Computed values

| crystal | space group | system | functional | remark | V/N [Å3/atom] | expt. |
|---|---|---|---|---|---|---|
| BiNbC2 | P63mc | at a pressure of 2 GPa | PBE+D3(BJ) | - | 18 | - |
| rutile TiO2 | P42/mnm | +3% biaxial strain in the (100) plane | PBE | - | 11 | unstrained TiO2 (P42/mnm): volume = 10.39 Å³/atom (300 K, diffraction) |
| zinc blende HfC | F-43m | - | PET-OMAD-S (machine-learned potential) | - | 16 | - |
| Nb2WCrN4 | Amm2 | +1% biaxial strain in the (001) plane | PBEsol | - | 10 | - |
| La2PbHfO6 | R-3 | at a pressure of 1.5 GPa | r2SCAN | - | 16 | - |
| Cd2Zn3S3Se2 | R3m | - | PET-OMAD-S (machine-learned potential) | - | 23 | - |
| CuGaSe2 | P4/mmm | - | LDA | - | 17 | CuGaSe2 (I-42d): volume = 21.76 Å³/atom (293 K, diffraction) |
| AlTaO4 | Pbcn | (010) in-plane biaxial strain of +0.5% | PBEsol | - | 10 | unstrained AlTaO4 (Pbcn): volume = 10.06 Å³/atom (diffraction) |
| Pb2ZrTiO6 | Imm2 | - | SevenNet-l3i5+D3(BJ) (machine-learned potential) | - | 14 | - |
| wurtzite CuH | - | - | PBEsol | - | 8 | volume = 8.36 Å³/atom (diffraction) |
| Nb2CuAl | Pmmm | (001) in-plane biaxial strain of -1% | r2SCAN | - | 16 | - |
| γ-Si3N4 | - | (110) in-plane biaxial strain of -1.6% | PBEsol | - | 8 | unstrained Si3N4 (P63/m): volume = 10.40 Å³/atom (295 K, diffraction) |
| Ga7PAs6 | R3m | - | SevenNet-0 (machine-learned potential) | - | 23 | - |
| Ga4As3Bi | Pmm2 | (001) in-plane biaxial strain of +1.5% | PBEsol | - | 25 | - |
| tetragonal PbTiO3 | P4mm | +1.5% biaxial strain in the (001) plane | PBEsol | - | 13 | unstrained PbTiO3 (P4mm): volume = 12.63 Å³/atom (diffraction) |
| Sn2CGe | Pmn21 | at a pressure of 1 GPa | PET-OMat-S (machine-learned potential) | - | 22 | - |
| ordered Mg0.5Zn0.5O | P3m1 | (0001) in-plane biaxial strain of +2% | rigid-ion Morse (force field) | - | 12 | - |
| AgCu2In | F-43m | at 8 GPa | PBEsol | - | 14 | - |
| NbVO5 | Pmn21 | uniaxial strain ∥ [010]: -1% | PBE | - | 13 | - |
| GaSc6AlN8 | Pmm2 | - | MACE-MPA-0 (machine-learned potential) | - | 11 | - |
| ordered KCl0.5Br0.5 | R-3m | (0001) in-plane biaxial strain of +1% | PBEsol | - | 33 | - |
| WZr3Si2Ge2 | Pm | - | r2SCAN | - | 17 | - |
| wurtzite InP | P63mc | +1.5% uniaxial strain along [0001] | PBEsol | - | 25 | unstrained InP (F-43m): volume = 25.03 Å³/atom (diffraction) |
| CoCuSbP | P3m1 | (11-20) in-plane biaxial strain of -1% | RPBE | - | 16 | - |
| HgZn5Te6 | Cm | -2% biaxial strain in the (100) plane | PBEsol | - | 28 | - |
| HfTi5C3N3 | Cm | (100) in-plane biaxial strain of +3.6% | PBEsol | - | 11 | - |
| ordered CsI0.5Br0.5 | P4/mmm | - | PBE | - | 46 | - |
| GaAlO3 | R3m | (11-20) in-plane biaxial strain of +0.8% | PBE | - | 10 | - |
| SiSn | P-3m1 | - | MS2 | - | 26 | - |
| CdCuF4 | P4/mmm | - | LDA | not the ground state | 11 | CdCuF4 (I4/mcm): volume = 12.21 Å³/atom (293 K, diffraction) |
| ordered Hf0.5Ti0.5O2 | C2/m | - | PET-OMat-S (machine-learned potential) | - | 13 | - |
| Al2InGa3N3Sb3 | P31m | - | MACE-MPA-0 (machine-learned potential) | - | 20 | - |